Crystal	Space group	System	Method	Remark	Result	lab value
Cd3HgSe4	P-43m	-	DFT-PBE	-	formation enthalpy -0.51 eV per atom	-
AlAs (aluminium arsenide)	-	-	DFT-PBEsol	-	K0 72 GPa	bulk modulus = 74 GPa (X-ray diffraction in a diamond anvil cell)
Ga2AlBAs4	#156	(11-20) surface plane, slab thickness = 9.6 Å	DFT-r2SCAN	doubtful: it includes the strain energy of another functional's geometry	surface energy σ 0.47 J/m2	-
ordered Ba0.5Ca0.5	#221	(110) surface plane, slab thickness = 13.1 Å	DFT-PBEsol	-	surface energy σ 0.41 J/m2	-
iridium palladium nickel silicide IrPd2NiSi2	#156	(11-20) surface plane, slab thickness = 4.0 Å	DFT-r2SCAN	doubtful: it includes the strain energy of another functional's geometry	surface energy σ 1.77 J/m2	-
Li (metallic lithium)	-	slab model of the (0001) surface, about 10 Å thick, with gold in place of the outermost lithium	DFT-r2SCAN	-	average DOS within approximately ±0.2 eV of the Fermi level 0.310 states/eV per atom	-
hcp Ag	P63/mmc	Zn substituting for Ag, 1 in 36	DFT-PBEsol	-	a-axis lattice constant 2.858 Å; lattice constant c 4.699 Å; mean dopant–neighbour distance over the 12 closest atoms 2.839 Å; relative change in mean atomic volume -0.492 %	-
intermetallic AgAl	#187	-	PET-MAD-S 1.6 (machine-learned potential)	-	V/N 16.5 Å³/atom	AgAl (R-3m): volume = 17.18 Å³/atom (diffraction)
GeSiO4	Pmn21	-	PBE0@PBE	-	calculated direct band gap 5.616 eV	-
NaBiS2 (sodium bismuth disulfide)	#166	-	DFT-r2SCAN	-	calculated direct band gap 1.954 eV	NaBiS2 (alloy, Fm-3m): band gap = 1.4 eV (nanostructure, optical absorption)
BiSb3Te6	#6	-	MACE-MPA-0+D3(BJ) (machine-learned potential)	-	V/N 32.2 Å³/atom	-
TiAl (titanium monoaluminide)	-	slab model of the (110) surface, approx. thickness: 10 Å, orientation: {100} (parent cubic basis), substitution: Co for outermost Al	DFT-PBE	-	work function Φ 3.70 eV	-
Ni4SiGeO8	#216	-	DFT-r2SCAN	doubtful	net magnetic moment μ 0.57 Bohr magnetons per atom	-
GaAlB2N4	#156	-	DFT-PBE	-	calculated energy band gap 3.55 eV	-
Sn2SiGeO8	#1	-	DFT-r2SCAN	-	density 3.874 g cm⁻³; mean NN distance 1.759 Å; a-axis lattice constant 4.959 Å; lattice parameter b 5.234 Å; lattice constant c 7.709 Å; average bond length from Si to its 4 closest atoms 1.624 Å	-
yttrium scandium nitride YSc2N3	#71	(010) surface plane, slab thickness = 4.6 Å	MACE-MPA-0+D3(BJ) (machine-learned potential)	-	surface energy σ 1.41 J/m2	-
intermetallic RuIn3	#136	(001) surface plane, slab thickness = 11.1 Å	DFT-PBE	-	work function Φ 4.20 eV	-
yttrium scandium nitride YScN2	#12	(010) surface plane, slab thickness = 8.3 Å	DFT-PBE	-	ionisation energy 2.95 eV	-
WMoTe4	P21/m	Se substituting for Te (site 3 of 4), 1 in 16	PBE+D3(BJ)	-	average DOS within approximately ±0.4 eV of the Fermi level 0.329 states/eV per atom	-
Sn4GeCSi10	Pm	-	PET-OMAD-S (machine-learned potential)	-	Hill-averaged shear modulus GH 37.16 GPa; Young's modulus (Voigt–Reuss–Hill average) 95.75 GPa; Γ-point frequency of the computational cell's topmost phonon branch 667.9 cm⁻¹; mixing enthalpy with respect to R3m Sn2GeSi5 and R3m Sn2CSi5 2.392 meV atom⁻¹	-
In4GaP5	Cm	neutral In interstitial, 30-atom cell	DFT-r2SCAN	-	calculated energy gap between occupied and unoccupied states 0.000 eV	-
SrIn2SbP	#186	(11-20) surface plane, slab thickness = 4.4 Å	DFT-PBE	-	mean NN distance 2.713 Å; extent of the slab's atomic coordinates along the surface normal 3.027 Å; shortest interatomic distance 2.513 Å	-
lithium tantalum niobium oxide Li2TaNbO6	#146	-	HSE06@PBE	-	calculated energy band gap 5.51 eV	-
KCu3S2	C2/m	(100) surface, 19.8 Å film	DFT-r2SCAN	-	calculated direct band gap 0.642 eV	bulk KCu3S2 (C2/m): band gap = 1.46 eV (powder, UV-vis absorption)